Calculated properties

Crystal	Symmetry	Case	Functional	Result	experimental value
cadmium tin arsenide	No. 25	-	SevenNet-l3i5 (machine-learned potential)	cell volume per atom 29.6 Å3/atom	-
Ba3MoO6	No. 12	+4.5% shear strain between [100] and [010]	SCAN+rVV10	calculated smallest valence-to-conduction band gap at the same k-point 2.743 eV	-
MgGaScSe2STe	No. 1	-	HSE06	calculated E_gap 2.12 eV	-
CsMg2Cu2As3	No. 47	-	HSE06	DOS within ~0.2 eV of E_F 0.314 states/eV per atom	-
InS	P63/mmc	at 2 GPa	HSE06+D3	calculated smallest valence-to-conduction band gap at the same k-point 1.805 eV; direction-averaged hole mass m_h (harmonic mean) 0.355 m_0	InS (orthorhombic, Pnnm) at ambient pressure: smallest direct gap 2.58 eV (single crystal, 10 K, optical absorption)
WSSe	No. 187	+1% biaxial strain in the (0001) plane	HSE06	calculated E_gap 0.93 eV	WSSe (P3m1): optical gap 1.89 eV (film, 1 layer, 4 K, reflectance contrast and photoluminescence)
Rb2Li4UO6	No. 164	-	r2SCAN	direction-averaged hole mass m_h (harmonic mean) 1.883 m_0	-
HfFe4Ag	No. 216	-	r2SCAN	DOS within ~0.2 eV of E_F 0.433 states/eV per atom; spin polarisation in the vicinity of the Fermi level -21.42 %; Voigt–Reuss–Hill shear modulus 83.67 GPa; Hill-averaged Young's modulus 212.2 GPa; elastic stiffness constant C11 236.7 GPa; elastic stiffness constant C12 110.0 GPa	-
As2SeOBr2	No. 6	-	r2SCAN+rVV10	direction-averaged hole mass m_h (harmonic mean) 1.155 m_0	-
Cd8SeTe7	No. 25	-	PBEsol	direction-averaged hole mass m_h (harmonic mean) 0.136 m_0	-
Ta4C5	No. 87	-	SevenNet-l3i5 (machine-learned potential)	enthalpy of formation -0.24 eV per atom	-
Ti2V2C3	No. 12	-2.25% biaxial strain in the (001) plane	PET-MAD-S 1.6 (machine-learned potential)	cell volume per atom 10.4 Å3/atom	-